Simulation summary

rhombohedral ordered Na0.5Li0.5NbS3 (space group R32)
functional: r2SCAN
near-Fermi-level density of states (DOS, window half-width ≈ 0.2 eV): 0.066 states/eV per atom

monoclinic AuCu2Sn3 (space group Cm), biaxial ε_∥ = +0.75%, (001) plane
functional: r²SCAN+D3(BJ)
V/N: 20 Å³ per atom

trigonal TaSi5C6 (space group P3m1)
functional: PET-MAD-S 1.6 (machine-learned potential)
lowest optical phonon frequency at Γ (imaginary shown as negative): 86.85 cm⁻¹

ScSbSeTe2, 2D sheet
functional: PBEsol
remark: doubtful
electron affinity: 4.0 eV

spinel CdAl2O4 (space group Fd-3m)
functional: PBE
shear modulus (VRH average): 68.22 GPa
Young's modulus (Voigt–Reuss–Hill average): 181.0 GPa
second-order elastic constant C11: 225.5 GPa
second-order elastic constant C12: 148.2 GPa
second-order elastic constant C44: 99.77 GPa

trigonal ordered CdSe0.5Te0.5 (space group P3m1), biaxial ε_∥ = +1.5%, (0001) plane
functional: HSE06
theoretical E_g: 0.9 eV

zinc-blende ZnSe (space group F-43m)
functional: MACE-MPA-0 (machine-learned potential)
remark: without LO-TO splitting
maximum zone-center phonon frequency (no LO-TO splitting): 191 cm⁻¹
experiment: highest zone-centre phonon 205 cm⁻¹ (zinc blende, powder, 300 K, Raman scattering)

Sc3InBN5 (space group R3m)
functional: SevenNet-0 (machine-learned potential)
remark: without LO-TO splitting
maximum zone-center phonon frequency (no LO-TO splitting): 695 cm⁻¹

hexagonal Zr5CuPb3 (space group P63/mcm), at 1 GPa
functional: PBE
near-Fermi-level density of states (DOS, window half-width ≈ 0.4 eV): 0.778 states/eV per atom

tetragonal ordered Ba0.5Ca0.5RuO3 (space group I-42m), fixed SrCaRu2O6 cell
functional: SCAN
near-Fermi-level density of states (DOS, window half-width ≈ 0.2 eV): 1.020 states/eV per atom
maximum spin magnetic moment on a single atom: 0.000 μB

trigonal Te (space group P3121), -2% biaxial strain in the (0001) plane
functional: PBE
lowest optical phonon frequency at Γ (imaginary shown as negative): 80.14 cm⁻¹

As4Ga3AlN8 (space group P-4)
functional: PET-MAD-S 1.6 (machine-learned potential)
remark: without LO-TO splitting
maximum zone-center phonon frequency (no LO-TO splitting): 855 cm⁻¹

CoPd2Ni3 (space group C2), -2% uniaxial strain along [001]
functional: PBEsol
longest Ni–neighbour distance in the first coordination sphere: 2.853 Å
average transverse strain: 0.790 %

cubic PdMg3 (space group Pm-3m)
functional: PBEsol
remark: without LO-TO splitting
maximum zone-center phonon frequency (no LO-TO splitting): 325 cm⁻¹

In3AsSb2 (space group I-4m2), +0.75% biaxial strain in the (001) plane
functional: PBEsol
out-of-plane strain normal to (001): -0.880 %

trigonal Sc2YN3 (space group P-3m1)
functional: PET-OMat-S (machine-learned potential)
V/N: 13 Å³ per atom

tetragonal Ca6PSbCl6 (space group P4/mmm)
functional: LDA
remark: doubtful: it includes the strain energy of another functional's geometry
E_f: -2.1 eV atom⁻¹

trigonal InCl3 (space group P-3m1), at 12 GPa
functional: LDA
V/N: 20 Å³ per atom

orthorhombic Fe2Pt3Ni3 (space group Cmmm)
functional: r2SCAN
near-Fermi-level density of states (DOS, window half-width ≈ 0.2 eV): 0.525 states/eV per atom
spin polarisation near the Fermi level: -53.68 %
maximum spin magnetic moment on a single atom: 3.549 μB

tetragonal Pb2Hg3S5 (space group I-4m2), biaxial ε_∥ = -2%, (001) plane
functional: PBEsol
energy relative to the unstrained structure: 2.112 meV/atom
mean in-plane normal stress in the tension-positive convention: -0.585 GPa

InAl2 (space group I4/mmm), at 4 GPa
functional: PBEsol
near-Fermi-level density of states (DOS, window half-width ≈ 0.2 eV): 0.424 states/eV per atom

CsVBr3 (space group P63/mmc), -1.5% biaxial strain in the (0001) plane
functional: PBEsol
cell length a: 7.348 Å
cell length c: 6.427 Å
ρ_calc: 4.681 g/cm3
average nearest-neighbour interatomic distance: 2.817 Å
minimum first-shell distance around V: 2.602 Å
longest V–neighbour distance in the first coordination sphere: 2.602 Å
experiment: unstrained CsVBr3 (CsNiCl3 type, P63/mmc): a = 7.56, c = 6.32 Å

orthorhombic ordered Mg0.25Zn0.75Cl2 (space group Immm)
functional: HSE06@PBE
theoretical E_g: 4.4 eV

GeBiSbS4, sheet
functional: LDA
average nearest-neighbour interatomic distance: 2.642 Å
out-of-plane distance between the outermost atoms: 9.802 Å
cell length a: 3.824 Å
S-site bond distance averaged over the first neighbor shell: 2.757 Å